First-principles data

SnInAu8Pd2 in P-1, #2; BEEF-vdW; density of states within about 0.4 eV of the Fermi energy 0.334 states/eV per atom
Ba4H4At3Cl in I4mm; r²SCAN; average high-frequency dielectric constant 4.153; polarization-averaged long-wavelength refractive index 2.038; birefringence (n_e − n_o) -0.009
Rb2PdF6 in P-3m1; r²SCAN; atomic volume 16.1 Å^3/atom; vs expt.: Rb2PdF6 (Fm-3m): volume 17.48 Å³/atom (diffraction)
PtTe5 in Cmmm, #65; optB88-vdW; atomic volume 30.5 Å^3/atom
Al4Cu2NiIr in Pmmm, #47; GGA-PBEsol; Debye temperature (elastic) 400.9 K
ordered Al0.5Ga0.5Sb0.25As0.75 in Pmm2, #25; GGA-PBEsol; directional harmonic mean hole mass ⟨1/m_h*⟩⁻¹ 0.132 m₀; VRH shear modulus G 37.40 GPa; Young's modulus (Voigt–Reuss–Hill average) 94.18 GPa; Poisson's ratio (Hill) 0.259; Vickers hardness H_V from an empirical formula 5.647 GPa
wurtzite CdS in P63mc, -1% uniaxial strain along [0001]; SCAN; E_strained − E_unstrained 0.545 meV/atom; σ_uniaxial (tensile > 0) -0.656 GPa
Li3NbO4 in I4/mmm, -0.75% biaxial strain in the (110) plane; GGA-PBEsol; atomic volume 8.8 Å^3/atom; vs expt.: unstrained Li3NbO4 (C2/m): volume 9.48 Å³/atom (300 K, diffraction)
ZnNiLa2B in P4/mmm, #123; SCAN+rVV10; atomic volume 22.1 Å^3/atom
Sc2RuCu2 in I4/mmm; r2SCAN+SOC; density of states within about 0.2 eV of the Fermi energy 0.409 states/eV per atom
CoFe2Ge in P4/mmm, #123, -0.5% (100) biaxial strain; GGA-PBEsol; lowest optical phonon frequency at Γ (imaginary shown as negative) 156.0 cm^-1
Re2MoS4SeTe in Cm; HSE06+D3(BJ) (remark: doubtful: it includes the strain energy of another functional's geometry); energy of mixing ΔE_mix (reference states: Mo3S4SeTe and Re3S4SeTe, both in space group Cm) -40.42 meV/atom